C12: theory against experiment

EuB6 (Pm-3m)
- calculated, DFT-PBEsol: 12 GPa
- calculated, DFT-PBE: 11.4 GPa
- calculated, DFT-r2SCAN: 9.4 GPa
- calculated, PBE0: 9.2 GPa
- calculated, DFT-HSE06: 9 GPa
- expt.: 42 GPa (single crystal, 200 K, ultrasonic)

D023 ZrAl3 (I4/mmm)
- calculated, DFT-PBE: 64.88 GPa
- calculated, PET-OMat-S (machine-learned potential): 55.22 GPa
- calculated, DFT-r2SCAN: 69.6 GPa
- calculated, EAM (force field): 77.22 GPa
- expt.: 70.5 GPa (295 K)

α-CO
- calculated, r2SCAN+rVV10: 4.33 GPa
- calculated, HSE06+D3: 3.21 GPa
- calculated, rev-vdW-DF2: 3.89 GPa
- calculated, r2SCAN+D3(BJ): 3.67 GPa
- calculated, DFT (LDA): 11.62 GPa
- expt.: 1.44 GPa (α, 61 K, ultrasonic)

B1 RbBr
- calculated, PBE0: 4.3 GPa
- calculated, r2SCAN0: 4 GPa
- calculated, DFT-PBE: 4.29 GPa
- calculated, DFT-r2SCAN: 3.8 GPa
- calculated, DFT (LDA): 4.57 GPa
- expt.: 5.15 GPa (300 K)
- expt.: 4.74 GPa (NaCl structure, single crystal, 4.2 K, adiabatic)
- expt.: 4.93 GPa (fcc, single crystal, 300 K, adiabatic, ultrasonic)